Simulation summary

Task: estimate the DFT (LDA) result for In$_4$As$_3$Sb in Cm (under biaxial strain of +1% in the (001) plane).
Answer: volume per atom 29.6 A^3/atom

Task: estimate the DFT-PBEsol result for AgBSe$_2$ in I$\bar{4}$2d (under 1.5 GPa pressure).
Answer: volume per atom 18.3 A^3/atom

Task: estimate the DFT-PBE result for AgAuCu3Al5 in Cm (-2% biaxial strain in the (100) plane).
Answer: volume per atom 15.2 A^3/atom

Q: What does SevenNet-l3i5 (machine-learned potential) give for berlinite (AlPO4) in P3121?
A: The volume per atom is 13.8 A^3/atom.
Experiment gives it a volume of 12.86 Å³/atom (diffraction).